Calculated properties

rev-vdW-DF2 predicts that Ge4SSe2Te (Pm) (+0.5% uniaxial strain along [010]) has a direction-averaged hole mass mh (harmonic mean) of 0.505 mₑ, a strain energy per atom of 0.096 meV atom⁻¹ and a uniaxial stress (tension positive) of 0.257 GPa.
DFT-PBE predicts that Cu2 Ge1 Li4 Sb1 (P-4m2, No. 115) ((100) plane strained biaxially by +2.4%) has a c of 6.380 angstrom, a mass density of 4.793 g/cm³, a mean NN distance of 2.629 angstrom, a shortest bond length from Ge to its first coordination sphere of 2.577 angstrom, a maximum first-shell Ge–neighbour separation r_max of 2.654 angstrom and a strain along the (100) plane normal of -0.867 %.
DFT-PBEsol gives Ge1 Pt2 Si1 (P21/m, No. 11) (with the lattice vectors of Ni2GeSi) a density of states N(E) averaged over approximately EF ± 0.2 eV of 0.200 states/eV per atom.
DFT-PBE predicts that Bi2 La1 Li1 (P4/nmm, No. 129) (+1.5% uniaxial deformation along [110], cell otherwise fixed) (remark: doubtful) has a density of states N(E) averaged over approximately EF ± 0.2 eV of 0.337 states/eV per atom.
DFT (r2SCAN) predicts that Cr1 Fe1 Ni1 Pt1 (Pmm2, No. 25) (+1.5% biaxial strain in (100), no Poisson relaxation) has a computed E_gap of 0.00 eV.
TPSS gives As1 Au1 Bi1 F1 (P3m1, No. 156) (remark: doubtful: the cell's symmetry or starting geometry may have kept it from a lower structure) a density of states N(E) averaged over approximately EF ± 0.2 eV of 0.523 states/eV per atom and an average Fermi velocity of 5.412 10⁵ m/s.
DFT (LDA) gives α-Ta a density of states N(E) averaged over approximately EF ± 0.2 eV of 1.290 states/eV per atom and an average Fermi velocity of 6.326 10⁵ m/s.
rVV10 gives C2 Si1 Sn3 (P3m1, No. 156) ((0001) plane strained biaxially by -2.4%) a computed E_gap of 0.00 eV.
SevenNet-0 (machine-learned potential) predicts that C1 Nb2 Si1 (R-3m, No. 166) (remark: without LO-TO splitting) has a highest optical phonon frequency at Γ of 570 1/cm.
DFT-PBE gives FeGa2 (P4/mmm) (on the lattice of FeSi2) a density of states N(E) averaged over approximately EF ± 0.2 eV of 0.657 states/eV per atom, an average Fermi velocity of 3.300 10⁵ m/s, a spin polarization near the Fermi level of -31.81 % and a maximum atom-resolved spin moment of 0.517 μB.
MACE-MPA-0 (machine-learned potential) gives C1 N3 Zr4 (Cmmm, No. 65) ((001) plane strained biaxially by +1.5%) a cell volume per atom of 12.6 Å^3/atom.
DFT-PBEsol gives Ag1 In4 (P-6m2, No. 187) a cell volume per atom of 23.5 Å^3/atom.
MS2 gives CsAgF3 (I4/mcm) (+2.4% biaxial strain in the (001) plane) a density of states N(E) averaged over approximately EF ± 0.2 eV of 0.211 states/eV per atom.
DFT-PBE gives K1 La1 O6 Ti1 Zr1 (P2/m, No. 10) a computed minimum direct band gap of 2.448 eV.
DFT (LDA) predicts that Bi1 Hf2 K1 O6 (I-42m, No. 121) (remark: doubtful: it includes the strain energy of another functional's geometry) has a heat of formation of -2.95 eV/atom.
PET-OMAD-S (machine-learned potential) gives Se1 Te4 Zn5 (C2/m, No. 12) (remark: without LO-TO splitting) a highest optical phonon frequency at Γ of 151 1/cm.
rigid-ion Morse (force field) gives O4 Si1 Ti1 (I-4, No. 82) a GH of 34.40 GPa, a polycrystalline Young's modulus (Hill) of 93.35 GPa, an elastic tensor component C11 of 167.5 GPa, an elastic tensor component C12 of 61.94 GPa, an elastic tensor component C13 of 96.61 GPa and an elastic tensor component C33 of 132.8 GPa.
DFT-PBE gives Ge1 N8 Si5 (Pm, No. 6) ((001) plane strained biaxially by +3%) a cell volume per atom of 11.4 Å^3/atom.
WC gives Ge2 Pd3 Pt2 V3 (P3m1, No. 156) a density of states N(E) averaged over approximately EF ± 0.2 eV of 1.251 states/eV per atom, a spin polarization near the Fermi level of 26.08 % and a maximum atom-resolved spin moment of 2.087 μB.
PBE+D3(BJ) gives Re1 Se4 W1 (P-6m2, No. 187) a magnetization M of 0.05 μB per atom.
Stillinger-Weber (force field) gives Cd1 Hg3 S3 Se1 (Amm2, No. 38) a bulk modulus B of 63 GPa.
DFT-PBEsol gives antiperovskite Ca3PbO (Pm-3m) a GH of 48.07 GPa, a polycrystalline Young's modulus (Hill) of 112.7 GPa, an elastic tensor component C11 of 112.5 GPa, an elastic tensor component C12 of 29.52 GPa, an elastic tensor component C44 of 53.04 GPa and a Poisson's ratio (Voigt–Reuss–Hill average) of 0.172.
DFT-PBE predicts that Sr2ZrNbO6 (P4/mmm) (at 3 GPa) has a density of states N(E) averaged over approximately EF ± 0.2 eV of 0.209 states/eV per atom.
hybrid DFT (HSE06) gives S2 Te2 V1 W1 (P3m1, No. 156) (with the lattice vectors of WMoS2Te2) a maximum atom-resolved spin moment of 1.412 μB.
LAK gives Al1 Co1 Ni1 Ti1 (P4mm, No. 99) a computed E_gap of 0.00 eV.
DFT (r2SCAN) gives As1 Ga3 N2 (P3m1, No. 156) ((0001) plane strained biaxially by +0.5%) a density of states N(E) averaged over approximately EF ± 0.2 eV of 0.083 states/eV per atom, a strain energy per atom of 0.588 meV atom⁻¹ and an average in-plane stress (tensile positive) of 1.334 GPa.
DFT-PBEsol predicts that Pb3Zr2S7 (I4/mmm) (remark: doubtful: the gap is so narrow that the bands may be inverted) has a direction-averaged hole mass mh (harmonic mean) of 0.874 mₑ.
DFT-PBEsol gives anatase TiO2 (I41/amd) a cell length a of 3.773 angstrom, a c of 9.552 angstrom, a mass density of 3.902 g/cm³, a mean NN distance of 1.929 angstrom, a shortest bond length from Ti to its first coordination sphere of 1.929 angstrom and a maximum first-shell Ti–neighbour separation r_max of 1.983 angstrom. Measurements on TiO2 (I41/amd) find a = 3.784, c = 9.507 Å (anatase) and a density of 3.9 g/cm³ (anatase).
DFT-PBE predicts that CsMnCl3 (R-3m) (+1.5% uniaxial strain along [1-100]) (remark: not the ground state) has a maximum atom-resolved spin moment of 4.825 μB.
DFT-PBE predicts that Mn1 P1 Sm1 (Cmcm, No. 63) has a cell volume per atom of 19.2 Å^3/atom.
LDA (VWN) gives P-Cu2WS4 ((001) plane strained biaxially by +3%) a computed minimum direct band gap of 1.563 eV.
DFT (r2SCAN) gives Heusler Ni2MnIn a density of states N(E) averaged over approximately EF ± 0.2 eV of 0.712 states/eV per atom, an average Fermi velocity of 4.353 10⁵ m/s, a spin polarization near the Fermi level of -51.88 % and a maximum atom-resolved spin moment of 3.855 μB. Experimentally, it has an ordered moment of 3.7 μB (for Mn, 15 K, XMCD).